{"compound": "BeAsN", "space_group": "Pnma, no. 62", "method": "the learned potential PET-MAD, at its own relaxed structure and not DFT's", "volume in a learned potential, at its own relaxed structure [Å³ per atom]": 11.94, "formation energy in a learned potential, at its own relaxed structures [eV per atom]": -0.418, "energy above rivals in a learned potential, at its own relaxed structures [meV per atom]": 260}
{"compound": "LiVAs", "space_group": "P4/nmm, no. 129", "method": "the learned potential PET-OMATPES, at its own relaxed structure and not DFT's", "volume in a learned potential, at its own relaxed structure [Å³ per atom]": 15.54, "formation energy in a learned potential, at its own relaxed structures [eV per atom]": -0.683, "energy above rivals in a learned potential, at its own relaxed structures [meV per atom]": 18}
{"compound": "Cs₂RbLiF₄", "space_group": "Pmc2₁, no. 26", "method": "the learned potential PET-MAD, at its own relaxed structure and not DFT's", "volume in a learned potential, at its own relaxed structure [Å³ per atom]": 22.36, "formation energy in a learned potential, at its own relaxed structures [eV per atom]": -2.908, "energy above rivals in a learned potential, at its own relaxed structures [meV per atom]": 52}
{"compound": "HfMnH₇", "space_group": "Amm2, no. 38", "method": "the learned potential PET-OMATPES, at its own relaxed structure and not DFT's", "volume in a learned potential, at its own relaxed structure [Å³ per atom]": 6.21, "formation energy in a learned potential, at its own relaxed structures [eV per atom]": -0.023, "energy above rivals in a learned potential, at its own relaxed structures [meV per atom]": 171}
{"compound": "AcFe₅As₃", "space_group": "P2₁/m, no. 11", "method": "the learned potential PET-OMATPES, at its own relaxed structure and not DFT's", "volume in a learned potential, at its own relaxed structure [Å³ per atom]": 17.03, "formation energy in a learned potential, at its own relaxed structures [eV per atom]": -0.326, "energy above rivals in a learned potential, at its own relaxed structures [meV per atom]": 103}
{"compound": "Cs₂KIrO₆", "space_group": "Fm3̄m, no. 225", "method": "the learned potential PET-MAD, at its own relaxed structure and not DFT's", "volume in a learned potential, at its own relaxed structure [Å³ per atom]": 18.10, "formation energy in a learned potential, at its own relaxed structures [eV per atom]": -1.124, "energy above rivals in a learned potential, at its own relaxed structures [meV per atom]": 6}
{"compound": "Eu2Ge2O7", "space_group": "C2/m", "method": "the learned potential PET-OMATPES, at its own relaxed structure and not DFT's", "volume in a learned potential, at its own relaxed structure [Å³ per atom]": 14.75, "formation energy in a learned potential, at its own relaxed structures [eV per atom]": -2.490, "energy above rivals in a learned potential, at its own relaxed structures [meV per atom]": 44}
{"compound": "Th₃SbN₃I₃", "space_group": "R3m, no. 160", "method": "the learned potential PET-MAD, at its own relaxed structure and not DFT's", "volume in a learned potential, at its own relaxed structure [Å³ per atom]": 28.38, "formation energy in a learned potential, at its own relaxed structures [eV per atom]": -1.749, "energy above rivals in a learned potential, at its own relaxed structures [meV per atom]": 51}
{"compound": "Li2RhBi3", "space_group": "R-3c", "method": "the learned potential PET-MAD, at its own relaxed structure and not DFT's", "volume in a learned potential, at its own relaxed structure [Å³ per atom]": 21.59, "formation energy in a learned potential, at its own relaxed structures [eV per atom]": -0.250, "energy above rivals in a learned potential, at its own relaxed structures [meV per atom]": 150}
{"compound": "NaPdAs", "space_group": "P63/mmc", "method": "the learned potential PET-MAD, at its own relaxed structure and not DFT's", "volume in a learned potential, at its own relaxed structure [Å³ per atom]": 22.56, "formation energy in a learned potential, at its own relaxed structures [eV per atom]": -0.450, "energy above rivals in a learned potential, at its own relaxed structures [meV per atom]": 109}
{"compound": "K3CuCoO5", "space_group": "P1", "method": "the learned potential PET-OMATPES, at its own relaxed structure and not DFT's", "volume in a learned potential, at its own relaxed structure [Å³ per atom]": 17.85, "formation energy in a learned potential, at its own relaxed structures [eV per atom]": -1.319, "energy above rivals in a learned potential, at its own relaxed structures [meV per atom]": 35}
{"compound": "SrTi₂O₄", "space_group": "Cmcm, no. 63", "method": "the learned potential PET-MAD, at its own relaxed structure and not DFT's", "volume in a learned potential, at its own relaxed structure [Å³ per atom]": 11.38, "formation energy in a learned potential, at its own relaxed structures [eV per atom]": -3.198, "energy above rivals in a learned potential, at its own relaxed structures [meV per atom]": 93}
{"compound": "UNi₂As₂", "space_group": "P4/nmm, no. 129", "method": "the learned potential PET-OMATPES, at its own relaxed structure and not DFT's", "volume in a learned potential, at its own relaxed structure [Å³ per atom]": 16.15, "formation energy in a learned potential, at its own relaxed structures [eV per atom]": -0.665, "energy above rivals in a learned potential, at its own relaxed structures [meV per atom]": -13}
{"compound": "LaPd₃Si₂", "space_group": "Imma, no. 74", "method": "the learned potential PET-MAD, at its own relaxed structure and not DFT's", "volume in a learned potential, at its own relaxed structure [Å³ per atom]": 17.44, "formation energy in a learned potential, at its own relaxed structures [eV per atom]": -0.849, "energy above rivals in a learned potential, at its own relaxed structures [meV per atom]": 74}
{"compound": "K₂Fe₂GeAs₄", "space_group": "P4₂/mcm, no. 132", "method": "the learned potential PET-OMATPES, at its own relaxed structure and not DFT's", "volume in a learned potential, at its own relaxed structure [Å³ per atom]": 24.83, "formation energy in a learned potential, at its own relaxed structures [eV per atom]": -0.197, "energy above rivals in a learned potential, at its own relaxed structures [meV per atom]": 164}
{"compound": "VFe₂BeAs", "space_group": "I4/mmm, no. 139", "method": "the learned potential PET-OMATPES, at its own relaxed structure and not DFT's", "volume in a learned potential, at its own relaxed structure [Å³ per atom]": 12.11, "formation energy in a learned potential, at its own relaxed structures [eV per atom]": -0.208, "energy above rivals in a learned potential, at its own relaxed structures [meV per atom]": 112}
{"compound": "U₄C₂As₂O", "space_group": "C2/m, no. 12", "method": "the learned potential PET-OMATPES, at its own relaxed structure and not DFT's", "volume in a learned potential, at its own relaxed structure [Å³ per atom]": 18.50, "formation energy in a learned potential, at its own relaxed structures [eV per atom]": -1.175, "energy above rivals in a learned potential, at its own relaxed structures [meV per atom]": 81}
{"compound": "ThOF₂", "space_group": "P6₃/mmc, no. 194", "method": "the learned potential PET-MAD, at its own relaxed structure and not DFT's", "volume in a learned potential, at its own relaxed structure [Å³ per atom]": 12.93, "formation energy in a learned potential, at its own relaxed structures [eV per atom]": -4.362, "energy above rivals in a learned potential, at its own relaxed structures [meV per atom]": -2, "expt.": "ThOF2 (phase not stated): formation enthalpy -1665.2 kJ/mol, or -4.3147 eV/atom (298 K)"}
{"compound": "CdNiC2N2", "space_group": "P31m", "method": "the learned potential PET-OMATPES, at its own relaxed structure and not DFT's", "volume in a learned potential, at its own relaxed structure [Å³ per atom]": 13.82, "formation energy in a learned potential, at its own relaxed structures [eV per atom]": 0.355, "energy above rivals in a learned potential, at its own relaxed structures [meV per atom]": 384}
{"compound": "U₅CAs₃", "space_group": "P6₃/mcm, no. 193", "method": "the learned potential PET-OMATPES, at its own relaxed structure and not DFT's", "volume in a learned potential, at its own relaxed structure [Å³ per atom]": 21.49, "formation energy in a learned potential, at its own relaxed structures [eV per atom]": -0.760, "energy above rivals in a learned potential, at its own relaxed structures [meV per atom]": 102}
{"compound": "Cu2MnSc2S5", "space_group": "P1", "method": "the learned potential PET-OMATPES, at its own relaxed structure and not DFT's", "volume in a learned potential, at its own relaxed structure [Å³ per atom]": 18.70, "formation energy in a learned potential, at its own relaxed structures [eV per atom]": -1.373, "energy above rivals in a learned potential, at its own relaxed structures [meV per atom]": 30}
{"compound": "RbAlSi₃O₈", "space_group": "P1, no. 1", "method": "the learned potential PET-MAD, at its own relaxed structure and not DFT's", "volume in a learned potential, at its own relaxed structure [Å³ per atom]": 16.39, "formation energy in a learned potential, at its own relaxed structures [eV per atom]": -3.020, "energy above rivals in a learned potential, at its own relaxed structures [meV per atom]": 29}
{"compound": "Li₂BeTiO₄", "space_group": "I4̄2m, no. 121", "method": "the learned potential PET-MAD, at its own relaxed structure and not DFT's", "volume in a learned potential, at its own relaxed structure [Å³ per atom]": 9.56, "formation energy in a learned potential, at its own relaxed structures [eV per atom]": -2.802, "energy above rivals in a learned potential, at its own relaxed structures [meV per atom]": 113}
{"compound": "BaMnRuO6", "space_group": "Imma", "method": "the learned potential PET-OMATPES, at its own relaxed structure and not DFT's", "volume in a learned potential, at its own relaxed structure [Å³ per atom]": 13.19, "formation energy in a learned potential, at its own relaxed structures [eV per atom]": -1.800, "energy above rivals in a learned potential, at its own relaxed structures [meV per atom]": 79}
{"compound": "PdBi", "space_group": "P2₁/c, no. 14", "method": "the learned potential PET-MAD, at its own relaxed structure and not DFT's", "volume in a learned potential, at its own relaxed structure [Å³ per atom]": 21.73, "formation energy in a learned potential, at its own relaxed structures [eV per atom]": -0.220, "energy above rivals in a learned potential, at its own relaxed structures [meV per atom]": 83, "expt.": "PdBi (P63/mmc): volume 22.04 Å³/atom (diffraction)"}
{"compound": "Na₂Pd₄B", "space_group": "I4/mmm, no. 139", "method": "the learned potential PET-MAD, at its own relaxed structure and not DFT's", "volume in a learned potential, at its own relaxed structure [Å³ per atom]": 17.71, "formation energy in a learned potential, at its own relaxed structures [eV per atom]": -0.098, "energy above rivals in a learned potential, at its own relaxed structures [meV per atom]": 188}
{"compound": "YIr₄Al₄", "space_group": "P4/nmm, no. 129", "method": "the learned potential PET-MAD, at its own relaxed structure and not DFT's", "volume in a learned potential, at its own relaxed structure [Å³ per atom]": 15.94, "formation energy in a learned potential, at its own relaxed structures [eV per atom]": -0.998, "energy above rivals in a learned potential, at its own relaxed structures [meV per atom]": 39}
{"compound": "K₂Si₅O₁₁", "space_group": "P3, no. 143", "method": "the learned potential PET-MAD, at its own relaxed structure and not DFT's", "volume in a learned potential, at its own relaxed structure [Å³ per atom]": 13.72, "formation energy in a learned potential, at its own relaxed structures [eV per atom]": -2.741, "energy above rivals in a learned potential, at its own relaxed structures [meV per atom]": 152}
{"compound": "Mn₂FeMoO₆", "space_group": "R3, no. 146", "method": "the learned potential PET-OMATPES, at its own relaxed structure and not DFT's", "volume in a learned potential, at its own relaxed structure [Å³ per atom]": 10.67, "formation energy in a learned potential, at its own relaxed structures [eV per atom]": -1.918, "energy above rivals in a learned potential, at its own relaxed structures [meV per atom]": 51}
{"compound": "LiU₂O₆", "space_group": "P3̄m1, no. 164", "method": "the learned potential PET-OMATPES, at its own relaxed structure and not DFT's", "volume in a learned potential, at its own relaxed structure [Å³ per atom]": 11.97, "formation energy in a learned potential, at its own relaxed structures [eV per atom]": -3.056, "energy above rivals in a learned potential, at its own relaxed structures [meV per atom]": 212}
{"compound": "Hf2Re3Co", "space_group": "P63/mmc", "method": "the learned potential PET-OMATPES, at its own relaxed structure and not DFT's", "volume in a learned potential, at its own relaxed structure [Å³ per atom]": 16.18, "formation energy in a learned potential, at its own relaxed structures [eV per atom]": -0.396, "energy above rivals in a learned potential, at its own relaxed structures [meV per atom]": 38}
{"compound": "ZnAlBO4", "space_group": "I-4", "method": "the learned potential PET-MAD, at its own relaxed structure and not DFT's", "volume in a learned potential, at its own relaxed structure [Å³ per atom]": 10.10, "formation energy in a learned potential, at its own relaxed structures [eV per atom]": -2.591, "energy above rivals in a learned potential, at its own relaxed structures [meV per atom]": 47}